hexagonal ThSi2 (thorium disilicide) (P6/mmm, no. 191) by r2SCAN meta-GGA -> formation enthalpy -0.63 eV per atom [lab value: formation enthalpy = -174.1 kJ/mol (hexagonal, 298 K)]
triclinic Ag8Hg3Ge4WO16 (P1, no. 1) by r2SCAN meta-GGA -> volumetric mass density 7.55 g/cm3, energy above the lowest-energy combination of other phases 218 meV per atom, cohesive energy per atom 3.78 eV per atom
brannerite-type MnV2O6 (C2/m) by r2SCAN+rVV10 -> elongation of the Wulff polyhedron 1.02, ECS flatness 1.22, fraction of the Wulff shape covered by the predominant {hkl} family 27 %, ⟨γ⟩_Wulff 0.877 J/m2, energy of formation of a 5 nm nanocrystal -2.422 eV per atom
trigonal Pt3P2S8 (P-3m1, no. 164) by a calculation of effective masses (r2SCAN on HSE06's structure, without spin-orbit coupling) -> magnitude of the exchange splitting of the conduction band edge 0.00 eV, interband spacing to the next-higher band at the electron band edge 0.50 eV, minimum energy spacing between the highest and second-highest valence bands near the band edge 0.00 eV, hole effective mass in the lightest direction 1.04 m_e, hole effective mass in the heaviest direction 34.37 m_e, depth of the highest opposite-spin valence state below the valence band maximum 0.00 eV
wurtzite indium arsenide, carbon on the arsenic site by a hydrogen-like model (on r2SCAN's band mass) (remark: a hydrogen-like estimate) -> acceptor ionisation energy (EA − EV) 0.04 eV, deepest defect energy level (above the VBM or below the CBM, whichever is closer) 0.04 eV
cation-ordered orthorhombic zinc titanium nitride by r2SCAN meta-GGA -> magnetic moment per atom 0.00 μB/atom
La2O2Te (I4/mmm), (103) surface by r2SCAN meta-GGA (remark: on (103), next to La and O) -> dissociative adsorption barrier of gas-phase H2 (r2SCAN) 0.65 eV, energy barrier for H2 dissociation from the molecularly adsorbed state (r²SCAN) 0.74 eV, TS energy for H2 bond scission calculated with the r2SCAN meta-GGA 0.65 eV, H2 dissociated-state energy with the fragments next to each other (r2SCAN meta-GGA) 0.52 eV
rhombohedral Ga2Se3 (gallium(III) selenide) (R-3m, no. 166) by r2SCAN+rVV10 -> G-modulus 23 GPa, Young's modulus 58 GPa [lab value: Ga2Se3 (F-43m): Young's modulus = 60.5 GPa (Berkovich nanoindentation)]
cubic Sc4C3(100) surface (I-43d, no. 220), atoms: as cut by r2SCAN+rVV10 -> ionization potential (semilocal DFT) 3.86 eV, electron affinity Eea calculated with a semilocal XC functional 3.32 eV
rhombohedral Bi3SbTe6 (R3m, no. 160), neutral vacant bismuth site, Bi-rich limit by r2SCAN+rVV10 -> energy of formation 1.83 eV
orthorhombic Ca3SnSe4 (Cmmm, no. 65) by r2SCAN meta-GGA -> magnetic moment per atom 0.00 μB/atom
orthorhombic W15CoRu48 (Fmm2, no. 42) by r2SCAN meta-GGA (remark: the magnetic order is undecided) -> magnetic moment per atom 0.00 μB/atom
NdPt2AlSi (P4/nmm), (112) surface by r2SCAN meta-GGA -> E_surf 1.30 J/m2
Co10Ge3O16 (R-3m) by r2SCAN+U -> magnetic moment per atom 0.41 μB/atom
Mg2Sn2As3P (C2), (11-1) surface by r2SCAN+rVV10 -> E_surf 0.80 J/m2
orthorhombic ScMg2Cu (Cmcm, no. 63) by r2SCAN meta-GGA -> average volume per atom 19.6 A^3/atom
orthorhombic Pb2ZrSe4 (Pbam, no. 55) by r2SCAN+rVV10 -> formation enthalpy -1.01 eV per atom
InGeTe3 (R-3) by r2SCAN meta-GGA -> compression modulus 18 GPa
monoclinic Ag2CdSnSeS3 (Cm, no. 8), palladium on the silver site by r2SCAN+rVV10, against HSE06's band edges -> deepest defect energy level (above the VBM or below the CBM, whichever is closer) 0.39 eV, EC − ED 0.74 eV, classical capture barrier height in the configuration coordinate diagram 0.55 eV, acceptor-related photoluminescence band maximum ħω_max 0.58 eV
orthorhombic TlF3 (thallium(III) fluoride) (Immm, no. 71), (121) face by r2SCAN meta-GGA -> E_surf 0.31 J/m2
Mg36Ir17Au (P4/mmm) by r2SCAN meta-GGA -> average volume per atom 16.7 A^3/atom
orthorhombic MnFe2 (Cmcm, no. 63) by r2SCAN meta-GGA -> average volume per atom 12.8 A^3/atom
orthorhombic Mn3Pd7(511) surface (Cmmm, no. 65) by r2SCAN meta-GGA -> r2SCAN E_ads(H2S, molecular) -0.52 eV
C40 chromium disilicide by DD-RSH-CAM -> calculated Eg 1.34 eV [lab value: band gap = 0.3 eV (approximate)]